First-principles data

Q: What does r2SCAN meta-GGA give for Ca6Pt5Au (No. 71)?
A: The atomic volume is 21.2 Å³/atom.

Task: estimate the r2SCAN meta-GGA result for LiCeNi4 (F-43m).
Answer: atomic volume 13.5 Å³/atom

Task: estimate the r2SCAN meta-GGA result for Li2PtPoO6 (No. 34).
Answer: atomic volume 11.2 Å³/atom

Task: estimate the r2SCAN meta-GGA result for ordered CaAu3Ge0.5Si0.5 (No. 59).
Answer: atomic volume 21.6 Å³/atom

Q: What does r2SCAN+rVV10 give for K2NaTlBr6 (No. 14)?
A: The atomic volume is 31.5 Å³/atom.

Task: estimate the r2SCAN meta-GGA result for BaNiSn6 (No. 166).
Answer: atomic volume 28.2 Å³/atom

Q: What does r2SCAN meta-GGA give for K3ScTa2O8 (No. 164)?
A: The atomic volume is 16.4 Å³/atom.

Q: What does r2SCAN+U give for Ca2Mn2O5 (No. 8)?
A: The atomic volume is 12.3 Å³/atom.

Task: estimate the r2SCAN+rVV10 result for Y8SiTe4S3 (No. 166).
Answer: atomic volume 25.3 Å³/atom

Task: estimate the r2SCAN meta-GGA result for ZnTeO3 (No. 14).
Answer: atomic volume 14.6 Å³/atom
Experimentally, ZnTeO3 (Pbca) has a volume of 14.46 Å³/atom (diffraction).

Q: What does r2SCAN meta-GGA give for Am2O2(SO4) (C2/c)?
A: The atomic volume is 12.9 Å³/atom.

Q: What does r2SCAN meta-GGA give for SrN2 (C2/c)?
A: The atomic volume is 15.4 Å³/atom.

Q: What does r2SCAN+U give for NaAg2UCl8 (P-1)?
A: The atomic volume is 28.4 Å³/atom.

Q: What does r2SCAN meta-GGA give for Mg5AuIn2 (No. 55)?
A: The atomic volume is 21.2 Å³/atom.

Q: What does r2SCAN meta-GGA give for MnNi6Ga5 (No. 65)?
A: The atomic volume is 12.0 Å³/atom.

Task: estimate the r2SCAN meta-GGA result for HfFe4Ni15 (P4/mmm).
Answer: atomic volume 11.2 Å³/atom

Task: estimate the r2SCAN meta-GGA result for ZrTi2Pt4Sb4 (No. 121).
Answer: atomic volume 22.0 Å³/atom

Task: estimate the r2SCAN meta-GGA result for Li3CeNp2S6 (No. 12).
Answer: atomic volume 22.0 Å³/atom

Task: estimate the r2SCAN+U result for RbCeCoF6 (No. 74).
Answer: atomic volume 16.6 Å³/atom

Q: What does r2SCAN meta-GGA give for Sr2CoH5 (No. 107)?
A: The atomic volume is 12.8 Å³/atom.

Q: What does r2SCAN+rVV10 give for CsLi2Br3 (Immm)?
A: The atomic volume is 28.3 Å³/atom.

Q: What does r2SCAN meta-GGA give for Tb4FeGa6Ge6 (No. 229)?
A: The atomic volume is 18.7 Å³/atom.

Q: What does r2SCAN+rVV10 give for Ca5Sb2 (No. 15)?
A: The atomic volume is 33.6 Å³/atom.

Task: estimate the r2SCAN meta-GGA result for Sr2IrCuC (No. 123).
Answer: atomic volume 22.9 Å³/atom

Q: What does r2SCAN meta-GGA give for CaIrGe2 (No. 71)?
A: The atomic volume is 19.4 Å³/atom.

Task: estimate the r2SCAN+rVV10 result for CrPSe3S (No. 12).
Answer: atomic volume 22.4 Å³/atom

Task: estimate the r2SCAN meta-GGA result for Y3Ag2Al3 (No. 63).
Answer: atomic volume 22.4 Å³/atom

Q: What does r2SCAN+rVV10 give for LaYSb2 (No. 166)?
A: The atomic volume is 32.1 Å³/atom.

Q: What does r2SCAN+rVV10 give for AuSnTe (No. 156)?
A: The atomic volume is 25.2 Å³/atom.

Task: estimate the r2SCAN+rVV10 result for Sr2PdSb2 (No. 12).
Answer: atomic volume 29.3 Å³/atom

Task: estimate the r2SCAN meta-GGA result for Mg5TiAu6 (No. 71).
Answer: atomic volume 17.5 Å³/atom

Q: What does r2SCAN+rVV10 give for RbCuScCl6 (No. 5)?
A: The atomic volume is 28.1 Å³/atom.